{"formula": "Mn2CrO4", "sg": "C2/c", "xc": "PBEsol", "largest spin moment on one atom [μB]": 4.103}
{"formula": "AgFeVF6", "sg": "P4_2nm", "xc": "PBE+U", "largest spin moment on one atom [μB]": 3.790}
{"formula": "normal spinel zinc iron oxide", "xc": "PBE+U", "largest spin moment on one atom [μB]": 4.300, "experiment": "ordered moment 4 μB (spinel, for Fe, extrapolated to 0 K)"}
{"formula": "double perovskite Ba2MnMoO6", "sg": "Fm-3m", "xc": "r2SCAN+rVV10", "largest spin moment on one atom [μB]": 4.439, "experiment": "ordered moment 4.04 μB (cubic rock-salt-ordered double perovskite, powder, for Mn, neutron diffraction)"}
{"formula": "FeNiP", "sg": "Pm", "case": "-1% biaxial strain in the (010) plane", "xc": "PBE", "largest spin moment on one atom [μB]": 1.971, "energy relative to the unstrained cell [meV/atom]": 2.314, "mean in-plane stress, positive in tension [GPa]": -3.365}
{"formula": "Mn6SnO8", "sg": "Immm", "xc": "PBE+U", "largest spin moment on one atom [μB]": 4.530}
{"formula": "CdMnTe2", "sg": "Cm", "case": "+2.4% uniaxial strain along [010]", "xc": "PBEsol", "largest spin moment on one atom [μB]": 4.121, "energy relative to the unstrained cell [meV/atom]": 2.082, "uniaxial stress, positive in tension [GPa]": 0.891}
{"formula": "Lu6Co2Sn", "sg": "Immm", "xc": "PBE", "largest spin moment on one atom [μB]": 0.000}
{"formula": "Co2InAsO6", "sg": "R3", "xc": "r2SCAN", "largest spin moment on one atom [μB]": 2.640}
{"formula": "LaFeGa2O6", "sg": "I-42m", "xc": "PBE+U", "largest spin moment on one atom [μB]": 4.145}
{"formula": "FePO4", "sg": "Cmcm", "case": "spins alternating (001) planes", "xc": "LDA", "largest spin moment on one atom [μB]": 3.827, "energy relative to the ferromagnetic start [meV per Fe atom]": -57.19, "experiment": "FePO4 (Pnma): ordered moment 4.15 μB (for Fe, at 2 K, by neutron diffraction, on a powder)"}
{"formula": "MoFe2Al", "sg": "I4/mmm", "case": "-4.5% biaxial strain in the (001) plane", "xc": "PBE", "largest spin moment on one atom [μB]": 0.000, "energy relative to the unstrained cell [meV/atom]": 43.67, "mean in-plane stress, positive in tension [GPa]": -2.202}